{"formula": "Hf2N2S", "sg": "I4/mmm, tetragonal", "xc": "DFT-PBEsol", "highest phonon frequency at q = 0 for the cell used in the calculation [1/cm]": 788.6}
{"formula": "SrBiBS4", "sg": "C2/m", "case": "+2.4% biaxial strain in the (100) plane", "xc": "DFT (r2SCAN)", "minimum optical phonon frequency ω_min at the Γ point (imaginary modes negative) [1/cm]": -33.04, "average ε_∞": 5.896, "directionally averaged long-wavelength refractive index": 2.428}
{"formula": "zinc-blende SnC", "xc": "PET-OMAD-S (machine-learned potential)", "v_t (polycrystal) [km/s]": 3.433, "Θ_D (elastic) [K]": 450.4}
{"formula": "Ir2CuAl4", "sg": "R-3m, rhombohedral", "xc": "HSEsol", "V/N [A^3/atom]": 14}
{"formula": "K3SbTe3", "sg": "R3m, rhombohedral", "xc": "DFT-PBEsol", "calculated band-gap energy [eV]": 0.7}
{"formula": "CsKAuBi", "sg": "Ama2", "xc": "DFT (r2SCAN)", "mean interatomic distance between potassium and its 2 nearest neighbouring atoms [Å]": 3.447}
{"formula": "CuAgZnSiSTe3", "sg": "P1", "case": "-0.8% biaxial strain in the (001) plane", "xc": "hybrid DFT (HSE06)", "lattice parameter a [Å]": 5.820, "unit-cell edge length b [Å]": 5.862, "c [Å]": 7.267, "density [g cm⁻³]": 5.456, "⟨d_NN⟩ [Å]": 2.401, "minimum first-shell coordination distance d_min of Ag [Å]": 2.520}
{"formula": "Ga5AlSb4As2", "sg": "P3m1, trigonal", "xc": "WC", "density of states within about 0.4 eV of the Fermi energy [states/eV per atom]": 0.082}
{"formula": "WGe2", "sg": "I4/mmm, tetragonal", "case": "-0.5% uniaxial deformation along [110]", "xc": "hybrid DFT (HSE06)", "calculated band-gap energy [eV]": 0.0}
{"formula": "MnFe2Al3", "sg": "Cmmm, orthorhombic", "case": "using the MnFe2Ga3 cell parameters", "xc": "DFT-PBEsol", "density of states within about 0.4 eV of the Fermi energy [states/eV per atom]": 0.660, "highest phonon frequency at q = 0 for the cell used in the calculation [1/cm]": 389.2, "maximum atom-resolved spin moment [μB]": 2.387}
{"formula": "Te", "sg": "P3_121, trigonal", "case": "-0.5% uniaxial deformation along [0001]", "xc": "PET-OMat-S (machine-learned potential)", "V/N [A^3/atom]": 35, "experiment": "unstrained Te (P3121): volume = 33.99 Å³/atom (diffraction)"}
{"formula": "NbAu3", "sg": "P4/mmm", "xc": "DFT-PBEsol", "density of states within about 0.2 eV of the Fermi energy [states/eV per atom]": 0.554, "average electron speed at the Fermi level [10⁵ m/s]": 6.212, "Voigt–Reuss–Hill shear modulus [GPa]": 48.31, "E_VRH [GPa]": 133.3, "elastic stiffness coefficient c11 [GPa]": 236.3, "elastic stiffness coefficient c12 [GPa]": 145.2}
{"formula": "Ti2MoNbRu4", "sg": "P4/mmm", "xc": "DFT-PBEsol", "density of states within about 0.2 eV of the Fermi energy [states/eV per atom]": 1.078, "Voigt–Reuss–Hill shear modulus [GPa]": 75.45, "E_VRH [GPa]": 205.8, "elastic stiffness coefficient c11 [GPa]": 360.0, "elastic stiffness coefficient c12 [GPa]": 191.7, "elastic stiffness coefficient c13 [GPa]": 221.4}
{"formula": "Ta2W2MoN5", "sg": "P3m1, trigonal", "case": "+2.4% uniaxial deformation along [0001]", "xc": "DFT-PBEsol", "lattice parameter a [Å]": 2.864, "c [Å]": 14.61, "density [g cm⁻³]": 14.33, "⟨d_NN⟩ [Å]": 2.188, "minimum first-shell coordination distance d_min of N [Å]": 2.157, "largest N–ligand distance in the first coordination shell [Å]": 2.243}
{"formula": "Ca2In4SO7", "sg": "R3m, rhombohedral", "xc": "SevenNet-0+D3(BJ) (machine-learned potential)", "V/N [A^3/atom]": 15}
{"formula": "Cs2NiF5", "sg": "P4/mmm", "case": "-3.6% uniaxial strain along [001]", "xc": "r²SCAN+rVV10", "maximum atom-resolved spin moment [μB]": 0.822, "ΔE vs. the undeformed cell [meV/atom]": 6.135, "σ_uniaxial (tensile > 0) [GPa]": -2.788}
{"formula": "Sc3Mn2Zn", "sg": "P4/mmm, tetragonal", "xc": "MACE-MPA-0 (machine-learned potential)", "V/N [A^3/atom]": 18}
{"formula": "WTlOI4", "sg": "C2/m, monoclinic", "xc": "vdW-DF3-opt2", "density of states within about 0.4 eV of the Fermi energy [states/eV per atom]": 0.533}
{"formula": "WRu3N4", "sg": "P3m1, trigonal", "xc": "DFT-PBEsol", "density of states within about 0.2 eV of the Fermi energy [states/eV per atom]": 0.588, "Voigt–Reuss–Hill shear modulus [GPa]": 77.47, "E_VRH [GPa]": 212.7, "elastic stiffness coefficient c11 [GPa]": 373.5, "elastic stiffness coefficient c12 [GPa]": 141.2, "elastic stiffness coefficient c13 [GPa]": 280.8}
{"formula": "La2InCuSi2", "sg": "P-6m2, hexagonal", "case": "using the La2AgCuSi2 cell parameters", "xc": "HSEsol+SOC", "density of states within about 0.2 eV of the Fermi energy [states/eV per atom]": 0.558}
{"formula": "ZnV2O6", "sg": "Amm2, orthorhombic", "xc": "hybrid DFT (HSE06)", "E_f [eV atom⁻¹]": -2.2}
{"formula": "Hf4GeSn3", "sg": "P-43m, cubic", "case": "using the Pb4GeSn3 cell parameters", "xc": "PET-OMat-S (machine-learned potential)", "remark": "without LO-TO splitting", "top zone-centre optical mode [1/cm]": 151}
{"formula": "MgZn2O3", "sg": "I-4m2", "case": "-1% biaxial strain in the (001) plane", "xc": "RS-DDH", "calculated band-gap energy [eV]": 3.8, "experiment": "MgZn2O3 (alloy, P63mc): band gap = 3.99 eV (film, optical transmission)"}
{"formula": "VW2N3", "sg": "Cm", "case": "on the lattice of TaW2N3", "xc": "DFT (r2SCAN)", "bulk resistivity at room temperature [μΩ cm]": 32}
{"formula": "LiRuBr4", "sg": "I-4, tetragonal", "xc": "r²SCAN+rVV10", "remark": "doubtful: a missing or small moment may come from starting with too little spin, or none", "magnetization M [μB/atom]": 0.2}
{"formula": "YSnSb2", "sg": "P4/mmm", "xc": "DFT-PBEsol", "V/N [A^3/atom]": 29}
{"formula": "NbSi2", "sg": "P2_1/m, monoclinic", "xc": "MACE-MPA-0 (machine-learned potential)", "V/N [A^3/atom]": 15, "experiment": "NbSi2 (P6222): volume = 14.60 Å³/atom (diffraction)"}
{"formula": "PdPtNi2", "sg": "P4/mmm", "xc": "SCAN", "magnetization M [μB/atom]": 0.7}
{"formula": "Hg2SeTe", "sg": "R3m, rhombohedral", "case": "biaxially strained by +4.5% in the (11-20) plane", "xc": "hybrid DFT (HSE06)", "calculated band-gap energy [eV]": 0.0}
{"formula": "Zn2AgGa", "sg": "P4/mmm, tetragonal", "xc": "SCAN+rVV10", "E_f [eV atom⁻¹]": 0.0}
{"formula": "BaIrRhO6", "sg": "P312, trigonal", "case": "-0.5% uniaxial deformation along [0001]", "xc": "SevenNet-0 (machine-learned potential)", "ΔE vs. the undeformed cell [meV/atom]": 0.072, "σ_uniaxial (tensile > 0) [GPa]": -0.286}
{"formula": "3R-WSe2", "case": "biaxially strained by +1% in the (0001) plane", "xc": "HSE06+D3(BJ)", "calculated E_g^dir [eV]": 2.110, "ΔE vs. the undeformed cell [meV/atom]": 3.006, "average in-plane stress (σ_xx + σ_yy)/2 (tensile > 0) [GPa]": 2.627, "experiment": "unstrained WSe2 (P63/mmc): smallest direct gap = 1.62 eV (spectroscopic ellipsometry)"}